Computed values

1. barium strontium titanium selenide (BaSrTiSe4) in #11: HSE06 hybrid DFT calculated least direct gap 2.60 eV, calculated band gap with spin-orbit coupling 2.56 eV
2. TlAsO2 in Cc: HSE06 hybrid DFT calculated least direct gap 3.52 eV, calculated band gap with spin-orbit coupling 3.06 eV, calculated least direct gap with spin-orbit coupling 3.40 eV
3. potassium lithium cadmium fluoride (K3Li2CdF9) in #164: HSE06 hybrid DFT calculated least direct gap 0.15 eV
4. cesium rubidium neptunium oxide (Cs2RbNp3O12) in #166: HSE06 hybrid DFT calculated least direct gap 2.76 eV, calculated band gap with spin-orbit coupling 2.32 eV, calculated least direct gap with spin-orbit coupling 2.32 eV
5. NiMnO2(OH) in #36: HSE06 hybrid DFT calculated least direct gap 3.76 eV
6. bismuth iron oxide (BiFeO3) in #148: HSE06 hybrid DFT calculated least direct gap 3.29 eV, calculated band gap with spin-orbit coupling 3.10 eV
7. sodium aluminum chromium sulfide (Na3AlCr2S6) in #12: HSE06 hybrid DFT calculated least direct gap 2.82 eV
8. CaFe2O4-type SrY2O4: HSE06 hybrid DFT calculated least direct gap 5.31 eV, calculated band gap with spin-orbit coupling 5.31 eV; vs experimental value: band gap 6.1 eV (vacuum-ultraviolet reflectance)
9. Tl2UTe2O8 in #2: r2SCAN meta-GGA calculated least direct gap 1.99 eV, calculated band gap with spin-orbit coupling 1.84 eV
10. SrTi(PO4)2 in #12: r2SCAN meta-GGA calculated least direct gap 3.04 eV
11. MnTe2S6 in C2/m: HSE06 hybrid DFT calculated least direct gap 0.48 eV, calculated band gap with spin-orbit coupling 0.24 eV
12. Bi2MgRuO6 in P21/c: HSE06 hybrid DFT calculated least direct gap 2.20 eV
13. sodium neodymium dysprosium telluride (Na3Nd2DyTe6) in #12: HSE06 hybrid DFT (remark: 4f levels left out) calculated least direct gap 2.31 eV, calculated band gap with spin-orbit coupling 1.42 eV, calculated least direct gap with spin-orbit coupling 2.20 eV
14. cerium yttrium chloride (CeYCl5) in #11: r²SCAN+U calculated least direct gap 0.47 eV
15. LaYO2Se in #11: HSE06 hybrid DFT calculated least direct gap 3.76 eV, calculated band gap with spin-orbit coupling 3.38 eV
16. CuAlGeSe4 in I-4: HSE06 hybrid DFT calculated least direct gap 2.09 eV, calculated band gap with spin-orbit coupling 2.00 eV; vs experimental value: CuAlGeSe4 (tetragonal): band gap 2.25 eV
17. filled skutterudite ThOs4As12: HSE06 hybrid DFT calculated least direct gap 1.13 eV, calculated band gap with spin-orbit coupling 0.64 eV, calculated least direct gap with spin-orbit coupling 0.87 eV
18. thallium manganese bromide (Tl2Mn3Br8) in #12: HSE06 hybrid DFT calculated least direct gap 4.38 eV, calculated band gap with spin-orbit coupling 4.05 eV
19. LaCuTeSe in #14: HSE06 hybrid DFT calculated least direct gap 1.02 eV, calculated band gap with spin-orbit coupling 0.81 eV, calculated least direct gap with spin-orbit coupling 0.81 eV
20. Nd(NO3)3·6H2O in #2: r²SCAN+rVV10 (remark: 4f levels left out) calculated least direct gap 3.87 eV
21. Sr6Bi2SbI3 in #12: r²SCAN+rVV10 calculated least direct gap 1.55 eV, calculated band gap with spin-orbit coupling 0.90 eV
22. CoAsS in Pca21: HSE06 hybrid DFT calculated least direct gap 2.12 eV, calculated band gap with spin-orbit coupling 1.76 eV; vs experimental value: band gap 0.5 eV (cobaltite)
23. CdAs in Pbca: HSE06 hybrid DFT calculated least direct gap 0.85 eV, calculated band gap with spin-orbit coupling 0.62 eV
24. K3BiP2S8 in #19: HSE06 hybrid DFT calculated least direct gap 2.85 eV, calculated band gap with spin-orbit coupling 2.38 eV, calculated least direct gap with spin-orbit coupling 2.38 eV